First-principles data

compound, space group, system, method, remark, result, experiment
BiCu₂KCl₆, "R-3, rhombohedral", "neutral V_Bi, 40-atom cell", DD-PBE0, -, calculated widest DOS gap near the Fermi level EF 2.131 eV; net μ_spin per cell 3 μB; largest single-site spin moment (m_max) 0.362 μB, -
AlWO₄, "C2/m, monoclinic", "Re_W, 1 in 6", HSE06, -, calculated widest DOS gap near the Fermi level EF 1.911 eV; calculated energy of the lowest unoccupied state relative to the highest occupied state 1.911 eV; net μ_spin per cell 1 μB; largest single-site spin moment (m_max) 0.513 μB, -
KSO4, P-1, "neutral O vacancy (site 3 of 4), 24-atom cell", GW (G0W0@r²SCAN), -, calculated widest DOS gap near the Fermi level EF 7.627 eV; calculated energy of the lowest unoccupied state relative to the highest occupied state 7.627 eV, -
Na2AgAsS4, I-4, "neutral As interstitial, 32-atom cell", PBEsol, -, calculated widest DOS gap near the Fermi level EF 1.039 eV; calculated energy of the lowest unoccupied state relative to the highest occupied state 0.000 eV, -
InRh₂Nb₂Sb, "I-42d, tetragonal", -, SOGGA, -, calculated widest DOS gap near the Fermi level EF 0.300 eV; calculated energy of the lowest unoccupied state relative to the highest occupied state 0.300 eV, -
rhombohedral GaLaO₃, "R-3c, rhombohedral", "Ta_La, 1 in 8", DD-RSH-CAM, -, calculated widest DOS gap near the Fermi level EF 4.005 eV; calculated energy of the lowest unoccupied state relative to the highest occupied state 2.199 eV; net μ_spin per cell 2 μB; largest single-site spin moment (m_max) 1.433 μB, "undoped GaLaO3 (orthorhombic perovskite, Pnma): band gap = 4.4 eV"
Cd₃S₂Te, "P3m1, trigonal", -, HISS, -, calculated widest DOS gap near the Fermi level EF 1.071 eV; calculated energy of the lowest unoccupied state relative to the highest occupied state 1.071 eV, -
M'-type TaLuO₄, -, "Cd_Lu, 1 in 4", HSE06, -, calculated widest DOS gap near the Fermi level EF 5.032 eV; calculated energy of the lowest unoccupied state relative to the highest occupied state 0.000 eV; net μ_spin per cell 1 μB; largest single-site spin moment (m_max) 0.171 μB, -
SnCa₂O₄, "Imma, orthorhombic", "Bi_Sn, 1 in 4", LDA, doubtful, calculated widest DOS gap near the Fermi level EF 1.316 eV, undoped SnCa2O4 (Pbam): band gap = 5.05 eV
SnTi₂PbO₆, "Amm2, orthorhombic", "neutral Hᵢ, 30-atom cell", DD-r²SCANH, -, calculated widest DOS gap near the Fermi level EF 1.782 eV; calculated energy of the lowest unoccupied state relative to the highest occupied state 0.759 eV; largest single-site spin moment (m_max) 0.506 μB, -
HfP₂S₆, "Fdd2, orthorhombic", "Ge_P, 1 in 8", HSE06, -, calculated widest DOS gap near the Fermi level EF 2.976 eV; calculated energy of the lowest unoccupied state relative to the highest occupied state 0.000 eV, -
post-perovskite MgGeO3, Cmcm, -, DD-RSH-CAM, -, calculated widest DOS gap near the Fermi level EF 6.483 eV; calculated energy of the lowest unoccupied state relative to the highest occupied state 6.483 eV, "MgGeO3 (Pbca): optical gap = 5.68 eV (polycrystal, 295 K, diffuse reflectance)"